First-principles data

When tetragonal CaCd<sub>4</sub>O<sub>5</sub> [I4/m] is calculated with HSE06, the computed lowest direct bandgap is 2.59 eV. When Ag2ZnSiTe4 [I-4] is calculated with r2SCAN, the computed lowest direct bandgap is 1.08 eV. When triclinic GeIn<sub>5</sub>Sb<sub>3</sub>Te [P1] is calculated with HSE06, the computed lowest direct bandgap is 0.39 eV. When orthorhombic Cs<sub>2</sub>Te<sub>3</sub> [Cmc2<sub>1</sub>] is calculated with HSE06, the computed lowest direct bandgap is 1.30 eV and the computed band gap including spin-orbit coupling is 1.15 eV. We ran HSE06 on orthorhombic Ag<sub>3</sub>F<sub>6</sub>Pb [Cmmm] and found that its computed lowest direct bandgap is 1.23 eV. When orthorhombic CaMnO<sub>4</sub>Sn [Pmc2<sub>1</sub>] is calculated with r²SCAN+U, the computed lowest direct bandgap is 2.18 eV. When monoclinic AlCuSeTe [Cc] is calculated with HSE06, the computed lowest direct bandgap is 2.22 eV and the computed band gap including spin-orbit coupling is 2.11 eV. When monoclinic Cu<sub>2</sub>In<sub>2</sub>S<sub>5</sub>Zn [Cm] is calculated with HSE06, the computed lowest direct bandgap is 1.20 eV and the computed band gap including spin-orbit coupling is 1.20 eV. We ran HSE06 on CaO3 [Aea2] and found that its computed lowest direct bandgap is 4.68 eV. We ran HSE06 on monoclinic Ba<sub>2</sub>S<sub>8</sub>Sn<sub>3</sub> [C2/m] and found that its computed lowest direct bandgap is 2.16 eV. When rutile germanium oxide [P4<sub>2</sub>/mnm] is calculated with HSE06, the computed lowest direct bandgap is 3.74 eV and the computed band gap including spin-orbit coupling is 3.74 eV. As measured, it has a band gap of 4.68 eV (rutile) and a band gap of 4.68 eV (rutile, 10 K, optical absorption). We ran HSE06 on PrSmS3 [R-3] (remark: 4f levels left out) and found that its computed lowest direct bandgap is 3.52 eV. When TaVO5 [P212121] is calculated with r²SCAN+rVV10, the computed lowest direct bandgap is 2.80 eV. We ran HSE06 on rhombohedral B<sub>2</sub>Ga<sub>2</sub>O<sub>7</sub>Sr [R-3c] and found that its computed lowest direct bandgap is 5.75 eV. When tetragonal AgAlS<sub>4</sub>Zn<sub>2</sub> [I-42m] is calculated with HSE06, the computed lowest direct bandgap is 3.14 eV. We ran HSE06 on monoclinic Cl<sub>2</sub>HfS<sub>2</sub> [C2/m] and found that its computed lowest direct bandgap is 2.59 eV.